{"compound": "trigonal ordered Ga0.5Al0.5N", "space_group": "#156", "system": "ordered P3m1 structure with 50% unlike-atom pairs", "method": "PBE", "calculated E_g [eV]": 3.0}
{"compound": "rhombohedral TaW3", "space_group": "#166", "method": "MS2", "remark": "doubtful: it includes the strain energy of another functional's geometry", "ΔH_f [eV/atom]": 0.5}
{"compound": "MnAs", "space_group": "P63/mmc", "system": "started as wurtzite", "method": "MS2", "remark": "not the ground state", "density of states N(E) averaged over approximately E_F ± 0.2 eV [states/eV per atom]": 0.617, "avg. Fermi velocity v_F [10⁵ m/s]": 4.407, "spin polarisation in the vicinity of the Fermi level [%]": -4.08, "max. atomic spin moment m_s [μ_B]": 3.652, "observed": "ordered moment 3.4 μB (NiAs type, for Mn)"}
{"compound": "orthorhombic ordered PbTe0.5S0.5", "space_group": "#46", "system": "lattice fixed to that of Hg2TeS", "method": "PBEsol", "density of states N(E) averaged over approximately E_F ± 0.2 eV [states/eV per atom]": 0.313}
{"compound": "trigonal Cr2Si", "space_group": "#164", "system": "(11-20) in-plane biaxial strain of -0.8%", "method": "PET-OMat-S (machine-learned potential)", "cell volume per atom [Å^3/atom]": 12}
{"compound": "tetragonal Sr2SnTiO6", "space_group": "#87", "method": "PBEsol", "remark": "without LO-TO splitting", "highest Γ-point phonon frequency [cm^-1]": 784}
{"compound": "monoclinic Au2PdInSn4", "space_group": "#10", "method": "PET-OMat-S (machine-learned potential)", "frequency of the lowest Γ-point optical mode (negative values denote imaginary frequencies) [cm^-1]": 19.02}
{"compound": "B3 magnesia", "method": "PBEsol+U", "polycrystalline Poisson's ratio ν (Hill average)": 0.331, "longitudinal sound velocity v_l (polycrystalline) [km s⁻¹]": 8.032, "polycrystalline transverse sound velocity [km s⁻¹]": 4.038, "Debye temperature (elastic) [K]": 589.5, "observed": "MgO (Fm-3m): Poisson's ratio 0.18 (295 K, Voigt-Reuss-Hill average of measured elastic constants), transverse speed of sound 5.963 km/s (polycrystal, 308 K, ultrasonic interferometry), Debye temperature 946 K (limit as T approaches 0 K); MgO (periclase, Fm-3m): longitudinal speed of sound 9.68 km/s (298 K, isotropic average from elastic moduli)"}
{"compound": "orthorhombic CoCu3Al3", "space_group": "#44", "system": "(100) in-plane biaxial strain of +1.5%", "method": "PBEsol", "density of states N(E) averaged over approximately E_F ± 0.2 eV [states/eV per atom]": 0.388, "strain energy per atom [meV atom⁻¹]": 3.094}
{"compound": "orthorhombic Ti2CoNiSi2", "space_group": "#38", "system": "(010) in-plane biaxial strain of +3%", "method": "PBEsol", "calculated E_g [eV]": 0.0}
{"compound": "cubic Li2IrZn", "space_group": "#216", "method": "optB86b-vdW", "frequency of the lowest Γ-point optical mode (negative values denote imaginary frequencies) [cm^-1]": 160.7}
{"compound": "tetragonal cerium(IV) oxide (CeO2)", "space_group": "#141", "method": "LDA", "mass density [g/cc]": 5.491, "mean nearest-neighbor separation [Å]": 2.209, "lattice constant a [Å]": 4.233, "lattice constant c [Å]": 11.62, "d_min(Ce–any atom) [Å]": 2.209, "observed": "CeO2 (Fm-3m): density 7.216 g/cm³ (X-ray diffraction)"}
{"compound": "monoclinic ordered Ge0.25Si0.75O2", "space_group": "#12", "system": "(100) in-plane biaxial strain of +1%", "method": "WC", "CBM effective mass [m_e]": 0.44}
{"compound": "cubic Ti3LaB", "space_group": "#221", "system": "lattice fixed to that of Sc3LaB", "method": "r2SCAN", "density of states N(E) averaged over approximately E_F ± 0.2 eV [states/eV per atom]": 1.819}
{"compound": "orthorhombic HfSn2SiO8", "space_group": "#47", "system": "+2% (001) biaxial strain, out-of-plane dimension fixed", "method": "PBEsol", "directionally averaged hole effective mass (harmonic mean) [m_e]": 2.013, "strain energy per atom [meV atom⁻¹]": 15.93, "average of the two in-plane principal stresses (tension taken as positive) [GPa]": 11.25}
{"compound": "monoclinic Hf2S3O", "space_group": "#4", "system": "(001) in-plane biaxial strain of +2.4%", "method": "PET-MAD-S 1.6 (machine-learned potential)", "cell volume per atom [Å^3/atom]": 19}
{"compound": "orthorhombic ordered AlAs0.2Sb0.8", "space_group": "#44", "method": "SevenNet-0+D3(BJ) (machine-learned potential)", "remark": "without LO-TO splitting", "highest Γ-point phonon frequency [cm^-1]": 314}
{"compound": "tetragonal ordered PbZr0.5Ti0.5O3", "space_group": "#99", "method": "LDA", "frequency of the lowest Γ-point optical mode (negative values denote imaginary frequencies) [cm^-1]": -30.40, "mean high-frequency relative permittivity": 6.831, "n_avg (long-wavelength limit, mean over directions)": 2.614, "observed": "PbZr0.5Ti0.5O3 (alloy, P4mm): refractive index 2.54 (film, ellipsometry at 633 nm); PbZr0.5Ti0.5O3 (perovskite, P4mm): electronic permittivity 5.64 (film, spectroscopic ellipsometry)"}
{"compound": "monoclinic ordered Mg0.5Zn0.5WO4", "space_group": "#3", "system": "+2.4% axial strain in the [001] direction", "method": "PBE", "directionally averaged hole effective mass (harmonic mean) [m_e]": 2.223}
{"compound": "CdCl2-type nickel dichloride", "system": "(0001) in-plane biaxial strain of -2%", "method": "LDA", "directionally averaged hole effective mass (harmonic mean) [m_e]": 1.163, "max. atomic spin moment m_s [μ_B]": 1.407, "observed": "unstrained NiCl2 (R-3m): ordered moment 2.11 μB (for Ni)"}
{"compound": "51R-carborundum", "method": "PET-MAD-S 1.6 (machine-learned potential)", "ΔH_f [eV/atom]": -0.3, "observed": "SiC (phase not stated): formation enthalpy -66.2 kJ/mol (298 K)"}
{"compound": "cubic perovskite barium titanium oxide", "method": "PBE", "remark": "doubtful: it includes the strain energy of another functional's geometry", "ΔH_f [eV/atom]": -3.1, "observed": "BaTiO3 (P4mm): formation enthalpy -1659.8 kJ/mol (298 K)"}
{"compound": "HfZrTiN3", "space_group": "Imm2", "system": "+1.5% biaxial strain in the (001) plane", "method": "rev-vdW-DF2", "cell volume per atom [Å^3/atom]": 11}
{"compound": "hexagonal CaCdZn10", "space_group": "#191", "method": "PBE", "cell volume per atom [Å^3/atom]": 18}